Task: estimate the r2SCAN0 result for RbB<sub>2</sub>F<sub>7</sub> [C2, no. 5].
Answer: calculated bandgap 11.33 eV

Task: estimate the HSE06 hybrid DFT result for BiLuO<sub>2</sub>Se [Cmcm, no. 63].
Answer: calculated bandgap 2.08 eV

Task: estimate the r2SCANh result for Pd<sub>2</sub>ClF<sub>3</sub> [Pmn2<sub>1</sub>, no. 31].
Answer: calculated bandgap 2.16 eV

Task: estimate the r2SCAN meta-GGA result for CaNiSn [I41md].
Answer: calculated bandgap 0.00 eV

Q: What does HSE06 hybrid DFT give for La2CuAuSe4 [Pma2]?
A: The calculated bandgap is 1.72 eV.

Task: estimate the HSE06 hybrid DFT result for Y2O2S [Pnma].
Answer: calculated bandgap 3.83 eV
Experiment gives Y2O2S (P-3m1) a band gap of 4.8 eV.

Task: estimate the r2SCAN meta-GGA result for BeIrCa [Imma, no. 74].
Answer: calculated bandgap 0.00 eV

Task: estimate the HSE06 hybrid DFT result for PbB<sub>2</sub>O<sub>3</sub>F<sub>2</sub> [P31m, no. 157].
Answer: calculated bandgap 6.63 eV

Q: What does HSE06 hybrid DFT give for Cs<sub>2</sub>SiTe<sub>3</sub> [C2/m, no. 12]?
A: The calculated bandgap is 1.82 eV.

Task: estimate the HSE06 hybrid DFT result for CaHgC<sub>2</sub>O<sub>6</sub> [R-3, no. 148].
Answer: calculated bandgap 3.78 eV

Task: estimate the r2SCAN+rVV10 result for AgC4N3 [C2/c].
Answer: calculated bandgap 2.86 eV

Task: estimate the HSE06 hybrid DFT result for SrB<sub>2</sub>O<sub>3</sub>F<sub>2</sub> [P31m, no. 157].
Answer: calculated bandgap 8.83 eV

Task: estimate the r2SCANh result for Na<sub>3</sub>ScO<sub>2</sub>N<sub>6</sub> [R-3m, no. 166].
Answer: calculated bandgap 4.64 eV

Task: estimate the r2SCAN+rVV10 result for ZnCdCl<sub>4</sub> [Imma, no. 74].
Answer: calculated bandgap 4.38 eV

Task: estimate the HSE06 hybrid DFT result for ZnBi<sub>2</sub>O<sub>4</sub> [Cmmm, no. 65].
Answer: calculated bandgap 0.00 eV

Task: estimate the r2SCAN+rVV10 result for Au<sub>4</sub>TlI<sub>5</sub> [P-42<sub>1</sub>m, no. 113].
Answer: calculated bandgap 1.32 eV

Task: estimate the HSE06 hybrid DFT result for defect pyrochlore lead metastannate.
Answer: calculated bandgap 0.00 eV
When it is measured, the band gap is 2.8 eV (powder, UV-vis diffuse reflectance).

Task: estimate the HSE06 hybrid DFT result for Bi<sub>5</sub>La<sub>3</sub>O<sub>8</sub>Te<sub>4</sub> [Cm, no. 8].
Answer: calculated bandgap 1.33 eV

Task: estimate the r2SCAN+rVV10 result for YKTe<sub>2</sub> [R-3m, no. 166].
Answer: calculated bandgap 1.60 eV

Q: What does HSE06+D3 give for ZrCu<sub>2</sub>Cl<sub>6</sub> [R-3, no. 148]?
A: The calculated bandgap is 3.04 eV.

Q: What does r2SCAN+U give for Ta<sub>2</sub>NiSr<sub>3</sub>O<sub>9</sub> [P-3m1, no. 164]?
A: The calculated bandgap is 3.73 eV.

Q: What does HSE06 hybrid DFT give for Na2Ga3H11 [Pm]?
A: The calculated bandgap is 5.89 eV.

Task: estimate the r2SCAN meta-GGA result for NaH [P63/mmc].
Answer: calculated bandgap 3.66 eV

Task: estimate the r2SCAN+rVV10 result for Ir<sub>3</sub>SbS<sub>7</sub> [R3, no. 146].
Answer: calculated bandgap 1.07 eV

Q: What does r2SCAN+U give for FeBaO<sub>3</sub> [C2/c, no. 15]?
A: The calculated bandgap is 1.86 eV.

Q: What does HSE06 hybrid DFT give for LuAcS3 [Pnma]?
A: The calculated bandgap is 1.49 eV.

Task: estimate the r2SCAN meta-GGA result for ThCoAl2 [Cmcm].
Answer: calculated bandgap 0.00 eV

Q: What does HSE06 hybrid DFT give for RbBrCl3 [I4/mmm]?
A: The calculated bandgap is 2.42 eV.

Q: What does GGA-PBE give for KCaPS4 [P21]?
A: The calculated bandgap is 2.74 eV.

Q: What does r2SCAN+U give for Al2VO4(AsO4) [C2]?
A: The calculated bandgap is 4.15 eV.

Task: estimate the HSE06 hybrid DFT result for CrOF [Pca21].
Answer: calculated bandgap 4.12 eV

Task: estimate the HSE06 hybrid DFT result for KSbO2 [C2/c].
Answer: calculated bandgap 3.04 eV